Computed values

- MgCN2 (R-3m), no spin: r2SCAN+rVV10 ΔEf -0.8 eV per atom; vs measured: MgCN2 (R-3m): formation enthalpy -252.3 kJ/mol, or -0.6537 eV/atom
- MgSnN2 (Pna21), light: 520, lifetime: 1, gap: HSE06, bands: semilocal: HSE06, with r2SCAN's spin-orbit correction theoretical cell absorber Eg 2.27 eV; vs measured: MgSnN2 (alloy, Fm-3m): band gap 2.3 eV
- alpha-O3Ti2: r2SCAN mean atomic volume 10 A^3/atom; vs measured: volume 10.53 Å³/atom (diffraction)
- monoclinic Bi2Se3 (No. 11): r2SCAN+rVV10 D_calc 7.12 g/cm3, signed distance to the hull of all other phases (positive above) 13 meV/atom, E_coh 3.07 eV per atom; vs measured: Bi2Se3 (R-3m): cohesive energy 2.62 eV per atom (heats of formation); Bi2Se3 (tetradymite, R-3m): density 7.51 g/cm³
- tetragonal FeLiN2Sr2 (No. 136): HSE06 average altermagnetic spin splitting (HSE06) 0.068 eV
- orthorhombic Nb2Te5 (No. 62): r2SCAN+rVV10 mean atomic volume 28 A^3/atom
- tetragonal CuNbSbSi (No. 129): r2SCAN+rVV10 D_calc 7.52 g/cm3, signed distance to the hull of all other phases (positive above) 192 meV/atom, E_coh 4.84 eV per atom, N(EF) 0.34 per eV per atom
- hexagonal Ba3N4Zn3 (No. 189): r2SCAN mean atomic volume 23 A^3/atom
- Ti2WO6 (Pmn21): r2SCAN+U theoretical Eg^dir 1.22 eV
- cubic HfMo2O5 (No. 223): r2SCAN (remark: the magnetic order is undecided) magnetic moment per atom 0.1 μB/atom
- rhombohedral C2MnNb (No. 166): r2SCAN (remark: the magnetic order is undecided) magnetic moment per atom 0.6 μB/atom
- orthorhombic CrMgN2 (No. 33): r2SCAN ΔEf -0.8 eV per atom